Formula & Symmetry & Case & Functional & Remark & Result & measured \\
\hline
AlSb & F-43m, No. 216 & under biaxial strain of -0.75% in the (110) plane & DD-PBE0 & - & calculated minimum direct energy gap 2.061 eV & unstrained AlSb (zincblende, F-43m): smallest direct gap = 2.39 eV (0 K) \\
Zn2CdMgO4 & I-4m2, No. 119 & under biaxial strain of +1% in the (001) plane & DFT-HSE06 & - & calculated minimum direct energy gap 3.517 eV & - \\
GaAl6BN8 & P-4m2 & - & DFT-HSE06 & - & calculated minimum direct energy gap 4.500 eV & - \\
AgMgRbTe2 & I-4m2, No. 119 & - & DD-r2SCANH & - & calculated minimum direct energy gap 3.018 eV & - \\
Zn3Cd3SeTe5 & P3m1, No. 156 & under 0.5 GPa pressure & r2SCAN0 & - & calculated minimum direct energy gap 2.120 eV & - \\
AgYTe2 & P3m1, No. 156 & - & rMGGAC & - & calculated minimum direct energy gap 2.291 eV & - \\
PbCd2MgSSe3 & Pm, No. 6 & cell parameters taken from MgCd2HgSSe3 & DFT-HSE06 & doubtful & calculated minimum direct energy gap 2.440 eV & - \\
BaHOBr & P63mc, No. 186 & - & DFT-HSE06 & - & calculated minimum direct energy gap 5.810 eV & - \\
Ga2CuAgO4 & P-6m2, No. 187 & under 1.5 GPa pressure & DFT-HSE06 & - & calculated minimum direct energy gap 3.132 eV & - \\
GaS & Fmm2 & - & r2SCAN+rVV10 & - & calculated minimum direct energy gap 2.282 eV & GaS (hexagonal layered, P63/mmc): smallest direct gap = 3.1 eV \\
Ca4SSe3 & P4/mmm, No. 123 & cell parameters taken from Sr4SSe3 & GLLB-SC & - & calculated minimum direct energy gap 4.849 eV & - \\
VLuO4 & I41/amd, No. 141 & cell parameters taken from BiVO4 & DFT-PBEsol & - & calculated minimum direct energy gap 2.782 eV & unstrained VLuO4 (I41/amd): band gap = 3.79 eV (normal-incidence reflectance maximum) \\
BaTeO3 & P21/m, No. 11 & - & DD-r2SCANH & - & calculated minimum direct energy gap 4.945 eV & smallest direct gap = 3.8 eV (powder, diffuse reflectance) \\
ZnBa2SeO6 & Fm-3m, No. 225 & under biaxial strain of +1.2% in the (001) plane & DFT-HSE06 & - & calculated minimum direct energy gap 1.393 eV; E_strain 0.983 meV per atom; average in-plane stress (tensile positive) 1.119 GPa & - \\
HHgCl3 & P-1, No. 2 & - & HSE06+D3 & - & calculated minimum direct energy gap 4.722 eV & - \\
cubic ZnSe & - & - & DFT-HSE06 & - & calculated minimum direct energy gap 2.437 eV & band gap = 2.8 eV (bulk) \\